DFT results

compound & symmetry & system & experimental value & functional & remark & result \\
\hline
(CH$_{3}$)$_{3}$CNH$_{2}$ adsorbed on the Mo(110) surface & - & - & - & detailed balance with unit sticking on rev-vdW-DF2 & this method missed its lab check on binding energies & log10 of the desorption rate constant in s⁻¹ at 200 °C 3.3; log10 of the desorption rate constant in s⁻¹ at 300 °C 5.6; log10 of the desorption rate constant in s⁻¹ at 400 °C 7.2 \\
individual molybdenum atom on otherwise adsorbate-free silicon (100) with rows of buckled dimers forming a p(2×2) structure & - & non-reacted adsorption configuration & - & HSE06+D3(BJ)//r2SCAN+rVV10 & the same calculation in r2SCAN+rVV10 missed its lab check; the program warned about an electronic state & binding energy relative to the free atom (positive = bound) 3.76 eV \\
amorphous SiO2 with 4.1 Si-CH3 per nm² & - & C atom (in C2H6Al; bonded to 3 H and Al; one of 2 alike) of reacted AlMe3 (split into C2H6Al (on O) and CH3 (on Si)), coverage 0.69 per nm² & - & PBEsol ΔSCF on r2SCAN+rVV10 geometries & its lab check passed, but had no case like this; one small patch, and a learned potential made the glass; other products may be lower & C 1s core-level binding energy (CLBE, from the surface's pre-adsorption vacuum level, aligned to one measured peak) 289.00 eV \\
HfGa & Pbcm & axes c < b < a & a = 9.171, b = 8.503, c = 5.648 Å (diffraction, on the paper's own axes) & r2SCAN meta-GGA & - & lattice parameter a 9.151 angstrom; lattice parameter b 8.500 angstrom; lattice parameter c 5.640 angstrom \\
bare RuAl(110) & - & surface Ru atom (bonded to 6 Al and 4 Ru, and to C of the adsorbate; 0.1 Å above the adsorbate-free surface's top heavy atom) beside reacted SiMe3(OMe) (split into C3H9OSi (on Al and Ru) and CH3 (on Al and Ru)), coverage 1.00 per nm² & - & PBEsol ΔSCF on r2SCAN+rVV10 geometries & its lab check passed, but had no case like this; its calibration, in a metal, may not carry over; other products may be lower & Ru 3d5/2 XPS peak position on a Fermi-referenced binding-energy scale calibrated with one measured line 278.80 eV \\
a 4-atom Ru cluster on monolayer 1T-SnS2 & - & lowest form found, unreacted with the surface & - & GGA-PBEsol & the same calculation in r2SCAN+rVV10 missed its lab check; rests on an intact structure that is metastable against reacting with the surface; the flat form isn't level & energy released per atom when isolated adatoms aggregate into the cluster (positive if exothermic) 0.13 eV; per-atom energy with the bulk metal as zero 1.48 eV; average energy per atom needed to remove all atoms of the cluster from the surface to vacuum as free atoms 6.29 eV \\
SiF$_{3}$CH$_{3}$ adsorbed on the Ru(0001) surface & - & - & - & RPBE//rev-vdW-DF2 & the same calculation in rev-vdW-DF2 missed its lab check & ΔE$_{ads}$ (negative for stable adsorption) 0.20 eV; formation energy relative to CH$_{4}$(g), SiH$_{4}$(g), HF(g) and H$_{2}$(g) -3.18 eV \\
P substituting for Al at the Σ5 (310)[001] symmetric tilt grain boundary in IrAl with the CsCl structure & - & one Al atom replaced by solute per 0.85 nm² of GB, 0.2 Å from the boundary plane & - & r2SCAN meta-GGA & not checked against measurements; the solute relaxes over 1 Å off that site & energy of the segregated solute minus that of the solute on a substitutional site in bulk IrAl -2.26 eV \\
Al(CH$_{3}$)I$_{2}$ adsorbate on γ-phase TiAl(110) with Al termination & - & - & - & r2SCAN+rVV10//rev-vdW-DF2 & the same calculation in rev-vdW-DF2 missed its lab check; some starts fell apart, so it may be short-lived; the slab's lower magnetic state isn't used & ΔE$_{ads}$ (negative for stable adsorption) -2.03 eV; formation energy (reference phases: Al(s), CH$_{4}$(g), HI(g), H$_{2}$(g)) -3.35 eV \\
initially bare amorphous Al2O3, after adsorbing 9.9 HF per nm² & - & 1.11 nm² cell & - & r2SCAN+rVV10 & a rebuilt layer, which a real surface needn't reach; one patch of a glass that a learned potential made; the slab may be too thin & mean Bader charge per added fluorine atom bonded to 1 Al -0.88 e; ⟨d(F–Al)⟩ for added F bonded to 1 Al 1.687 angstrom \\
electron-induced dipolar dissociation of gaseous HfF$_{4}$(NH$_{3}$) into F⁻ and HfF$_{3}$(NH$_{3}$)⁺ & - & - & - & r2SCAN-D4//ωB97X-D3(BJ) & not checked against measurements & thermochemical reaction threshold ΔE(0 K) 9.58 eV \\
gas-phase reaction WO2(OMe)2 → WO2(OMe) + OMe & - & - & - & a collision-limit estimate on PBE0-D3(BJ) & not checked against measurements & upper limit of log10 k∞ (k∞ in s⁻¹) at 200 °C -27.9; upper limit of log10 k∞ (k∞ in s⁻¹) at 300 °C -19.7; upper limit of log10 k∞ (k∞ in s⁻¹) at 400 °C -13.9 \\